DFT results

Experimentally, unstrained NaYbS2 (R-3m) has a volume of 21.68 Å³/atom (293 K, diffraction).
Task: estimate the r2SCAN meta-GGA result for rhombohedral NaYbS$_{2}$ in R$\bar{3}$m (-1% uniaxial strain along [0001]).
Answer: mean atomic volume 21.5 Å3/atom

Task: estimate the SevenNet-l3i5 (machine-learned potential) result for tetragonal La$_{2}$TiRuO$_{6}$ in P4/mmm (remark: without LO-TO splitting).
Answer: maximum zone-center phonon frequency (no LO-TO splitting) 713 cm⁻¹

Task: estimate the SevenNet-0 (machine-learned potential) result for trigonal AuYSe$_{2}$ in P3m1 (remark: doubtful: it relaxed to a cell whose proportions differ from the given one's by over 8%).
Answer: ΔH$_{f}$ -1.09 eV/atom

Q: What does SevenNet-0 (machine-learned potential) give for tetragonal HfSnSi$_{2}$O$_{8}$ in I$\bar{4}$m2?
A: The bulk modulus B$_{0}$ is 202 GPa.

Task: estimate the MACE-MPA-0 (machine-learned potential) result for tetragonal MnFePd in I4mm (+2.4% shear strain between [001] and [100]) (remark: doubtful: it relaxed to a cell whose proportions differ from the given one's by over 8%).
Answer: energy relative to the unstrained structure 2.233 meV per atom and shear stress component 2.157 GPa

Task: estimate the DFT (PBEsol) result for Cu4ICl3 in P-43m (-2% biaxial strain in the (111) plane) (remark: without LO-TO splitting).
Answer: maximum zone-center phonon frequency (no LO-TO splitting) 248 cm⁻¹

Task: estimate the DFT (PBE) result for Ta4NbN5 in Amm2 (-3% biaxial strain in the (001) plane, other dimensions held).
Answer: energy relative to the unstrained structure 57.48 meV per atom and mean in-plane stress σ$_{∥}$ (positive = tensile) -29.79 GPa

In the lab, Al0.5In0.5P (alloy, F-43m) shows a smallest direct gap of 2.61 eV (film, 6e+17 carriers per cm³, p-type cladding layer in laser structure, photoreflectance).
Q: What does HSE06@PBE give for tetragonal InAlP$_{2}$ in P$\bar{4}$m2 (+2.4% uniaxial strain along [001])?
A: The calculated bandgap energy is 2.17 eV.